Calculated properties

tetragonal HfZr₂PbO₈ (space group I4̄2m, No. 121), at a pressure of 10 GPa
functional: GGA-PBEsol
volume: 11.0 Å³ per atom

rhombohedral InGa₄N₂As₃ (space group R3m, No. 160)
functional: HSE
volume: 19.0 Å³ per atom

Sc4PSb3 (space group Cmmm)
functional: GGA-PBEsol
volume: 22.8 Å³ per atom

sphalerite-type CdTe, +1% [111] uniaxial strain
functional: PET-MAD-S 1.6 (machine-learned potential)
volume: 35.3 Å³ per atom
experimental value: unstrained CdTe (F-43m): volume 34.01 Å³/atom (diffraction)

orthorhombic YCoAl₂ (space group Cmcm, No. 63), +1.5% [100] uniaxial strain
functional: GGA-PBEsol
volume: 17.2 Å³ per atom

half-Heusler ScPdSb (space group F-43m), +0.5% biaxial strain in the (001) plane
functional: r²SCAN
volume: 21.4 Å³ per atom

orthorhombic WTa₃ (space group Immm, No. 71)
functional: EAM (force field)
volume: 17.3 Å³ per atom

La2CuAl7 (space group P4mm)
functional: PET-OMAD-S (machine-learned potential)
volume: 19.7 Å³ per atom

HfRuCu4 (space group F-43m)
functional: r²SCAN
volume: 13.1 Å³ per atom

orthorhombic ordered Hf₀.₂Zr₀.₈ (space group Immm, No. 71)
functional: MACE-MPA-0 (machine-learned potential)
volume: 22.9 Å³ per atom

trigonal ordered PtSe₁.₅Te₀.₅ (space group P3m1, No. 156), at a pressure of 2 GPa
functional: DFT-LDA
volume: 19.6 Å³ per atom

monoclinic Cd₂Sn₃O₈ (space group C2/m, No. 12), at a pressure of 1.5 GPa
functional: SevenNet-0 (machine-learned potential)
volume: 14.0 Å³ per atom

orthorhombic Eu₂Au₄ZnGaIn₂ (space group C222, No. 21)
functional: SOGGA
volume: 21.4 Å³ per atom

trigonal Cd₄Zn₂STe₅ (space group P3m1, No. 156)
functional: r²SCAN
volume: 31.4 Å³ per atom

tetragonal IrNi₂MgB (space group P4/mmm, No. 123)
functional: GGA-PBEsol
volume: 12.0 Å³ per atom

monoclinic Ba₂Cu₂STeSe (space group Cm, No. 8), (001) in-plane biaxial strain of -1%
functional: HSE
volume: 26.1 Å³ per atom

hexagonal TaB₂
functional: GGA-PBEsol
volume: 9.0 Å³ per atom
experimental value: volume 8.98 Å³/atom (diffraction)

orthorhombic Si₂CGe (space group Pmn2₁, No. 31), +1.2% [010] uniaxial strain
functional: HSE
volume: 14.8 Å³ per atom

trigonal Sc₂HfIr₂ (space group P3̄m1, No. 164)
functional: BLYP
volume: 20.6 Å³ per atom

hexagonal K₂HfH₆ (space group P6̄2m, No. 189), (0001) in-plane biaxial strain of +1%
functional: r²SCAN
volume: 12.7 Å³ per atom

rock-salt ZrC
functional: r²SCAN
volume: 13.1 Å³ per atom
experimental value: volume 12.98 Å³/atom (298 K, diffraction)

tetragonal SrMgSb (space group I4/mmm, No. 139), at a pressure of 8 GPa
functional: GGA-PBEsol
volume: 25.0 Å³ per atom

SnFe3Ge2 (space group P6/mmm), -1.5% uniaxial strain along [11-20]
functional: HSE
volume: 16.5 Å³ per atom

rhombohedral Al₃B₂P₅ (space group R3m, No. 160)
functional: DFT-LDA
volume: 16.5 Å³ per atom